{"formula": "KLaCd₂O₄", "sg": "No. 123", "xc": "GGA-PBEsol", "lattice parameter along the a axis [angstrom]": 4.296, "cell parameter along the c axis [angstrom]": 6.946, "ρ_calc [g/cm3]": 6.047, "nearest-neighbor distance averaged over all atoms [angstrom]": 2.322, "d_min(Cd–first shell) [angstrom]": 2.172, "maximum distance from Cd to its first-shell neighbors [angstrom]": 2.172}
{"formula": "MoCr₃Si₄", "sg": "No. 146", "xc": "GGA-PBEsol", "lattice parameter along the a axis [angstrom]": 6.529, "cell parameter along the c axis [angstrom]": 8.080, "ρ_calc [g/cm3]": 6.084, "nearest-neighbor distance averaged over all atoms [angstrom]": 2.326}
{"formula": "AuAg₂Sn", "sg": "No. 25", "case": "biaxially strained by +0.8% in the (010) plane", "xc": "GGA-PBEsol", "lattice parameter along the a axis [angstrom]": 3.039, "b-axis length [angstrom]": 9.279, "cell parameter along the c axis [angstrom]": 5.378, "ρ_calc [g/cm3]": 11.64, "nearest-neighbor distance averaged over all atoms [angstrom]": 2.868, "d_min(Au–first shell) [angstrom]": 2.832}
{"formula": "NaBiS₂", "sg": "No. 123", "case": "4 GPa", "xc": "r²SCAN", "lattice parameter along the a axis [angstrom]": 3.978, "cell parameter along the c axis [angstrom]": 5.443, "ρ_calc [g/cm3]": 5.707, "nearest-neighbor distance averaged over all atoms [angstrom]": 2.721, "d_min(Na–first shell) [angstrom]": 2.721, "maximum distance from Na to its first-shell neighbors [angstrom]": 2.813}
{"formula": "PtCu₂", "sg": "No. 12", "xc": "GGA-PBE", "lattice parameter along the a axis [angstrom]": 11.41, "b-axis length [angstrom]": 2.724, "cell parameter along the c axis [angstrom]": 5.316, "ρ_calc [g/cm3]": 13.37, "nearest-neighbor distance averaged over all atoms [angstrom]": 2.584, "β angle of the conventional unit cell [degrees]": 104.3}
{"formula": "InSc₂N₃", "sg": "No. 164", "xc": "GGA-PBE", "lattice parameter along the a axis [angstrom]": 3.247, "cell parameter along the c axis [angstrom]": 7.848, "ρ_calc [g/cm3]": 5.720, "nearest-neighbor distance averaged over all atoms [angstrom]": 2.267, "d_min(Sc–first shell) [angstrom]": 2.248, "maximum distance from Sc to its first-shell neighbors [angstrom]": 2.280}
{"formula": "Sn₄Si₄C₅Ge₃", "sg": "No. 156", "case": "6 GPa", "xc": "rev-vdW-DF2", "lattice parameter along the a axis [angstrom]": 3.379, "cell parameter along the c axis [angstrom]": 26.27, "ρ_calc [g/cm3]": 5.530, "nearest-neighbor distance averaged over all atoms [angstrom]": 2.075, "d_min(C–first shell) [angstrom]": 1.822, "maximum distance from C to its first-shell neighbors [angstrom]": 2.141}
{"formula": "MgZnO₂", "sg": "No. 164", "case": "under uniaxial strain of +2.4% in the [112̄0] direction", "xc": "r²SCAN", "lattice parameter along the a axis [angstrom]": 2.999, "cell parameter along the c axis [angstrom]": 14.61, "ρ_calc [g/cm3]": 5.248, "nearest-neighbor distance averaged over all atoms [angstrom]": 2.094, "d_min(Mg–first shell) [angstrom]": 2.084, "maximum distance from Mg to its first-shell neighbors [angstrom]": 2.138}
{"formula": "cubic double perovskite Ba₂BiTaO₆", "case": "under uniaxial strain of +1% in the [111] direction", "xc": "GGA-PBEsol", "lattice parameter along the a axis [angstrom]": 8.576, "ρ_calc [g/cm3]": 8.009, "nearest-neighbor distance averaged over all atoms [angstrom]": 2.220, "d_min(O–first shell) [angstrom]": 1.982, "maximum distance from O to its first-shell neighbors [angstrom]": 1.982, "mean transverse normal strain [%]": -0.396}
{"formula": "ilmenite ZnSnO₃", "xc": "GGA-PBEsol", "lattice parameter along the a axis [angstrom]": 5.315, "cell parameter along the c axis [angstrom]": 14.04, "ρ_calc [g/cm3]": 6.731, "nearest-neighbor distance averaged over all atoms [angstrom]": 2.033, "d_min(Sn–first shell) [angstrom]": 2.049, "maximum distance from Sn to its first-shell neighbors [angstrom]": 2.128, "experimental value": "a = 5.284, c = 14.091 Å (ilmenite, powder X-ray diffraction)"}
{"formula": "Ga2InBAs4", "sg": "Pm", "case": "+2.4% biaxial strain in the (001) plane", "xc": "r²SCAN", "lattice parameter along the a axis [angstrom]": 6.680, "b-axis length [angstrom]": 3.994, "cell parameter along the c axis [angstrom]": 6.727, "ρ_calc [g/cm3]": 5.226, "nearest-neighbor distance averaged over all atoms [angstrom]": 2.326, "d_min(B–first shell) [angstrom]": 2.119}
{"formula": "β-NaHSO₄", "xc": "r²SCAN", "lattice parameter along the a axis [angstrom]": 5.088, "b-axis length [angstrom]": 7.511, "cell parameter along the c axis [angstrom]": 9.207, "ρ_calc [g/cm3]": 2.458, "nearest-neighbor distance averaged over all atoms [angstrom]": 1.449, "β angle of the conventional unit cell [degrees]": 112.8, "experimental value": "a = 5.147 Å (diffraction, on the paper's own axes); NaHSO4 (P-1): density = 2435 kg/m³ (286 K)"}
{"formula": "delta3-MoN", "case": "under uniaxial strain of +2.4% in the [0001] direction", "xc": "GGA-PBEsol", "lattice parameter along the a axis [angstrom]": 5.642, "cell parameter along the c axis [angstrom]": 5.765, "ρ_calc [g/cm3]": 9.189, "nearest-neighbor distance averaged over all atoms [angstrom]": 2.144, "d_min(N–first shell) [angstrom]": 2.127, "maximum distance from N to its first-shell neighbors [angstrom]": 2.226, "experimental value": "unstrained MoN (hexagonal): density = 9.18 g/cm³ (theoretical density); unstrained MoN (hexagonal, N superlattice, P63mc): a = 5.725, c = 5.608 Å"}
{"formula": "NiCuAl₂", "sg": "No. 44", "case": "under uniaxial strain of -0.5% in the [001] direction", "xc": "GGA-PBEsol", "lattice parameter along the a axis [angstrom]": 2.752, "b-axis length [angstrom]": 7.780, "cell parameter along the c axis [angstrom]": 4.712, "ρ_calc [g/cm3]": 5.799, "nearest-neighbor distance averaged over all atoms [angstrom]": 2.479, "d_min(Ni–first shell) [angstrom]": 2.474}
{"formula": "antifluorite K₂Se", "xc": "GGA-PBEsol", "lattice parameter along the a axis [angstrom]": 7.619, "ρ_calc [g/cm3]": 2.361, "nearest-neighbor distance averaged over all atoms [angstrom]": 3.299, "d_min(Se–first shell) [angstrom]": 3.299, "maximum distance from Se to its first-shell neighbors [angstrom]": 3.299, "experimental value": "a = 7.692 Å (antifluorite), density = 2.29 g/cm³ (cubic, 298 K)"}
{"formula": "In₂ClI", "sg": "No. 38", "xc": "rVV10", "lattice parameter along the a axis [angstrom]": 4.744, "b-axis length [angstrom]": 4.688, "cell parameter along the c axis [angstrom]": 12.43, "ρ_calc [g/cm3]": 4.712, "nearest-neighbor distance averaged over all atoms [angstrom]": 3.055, "d_min(In–first shell) [angstrom]": 2.896}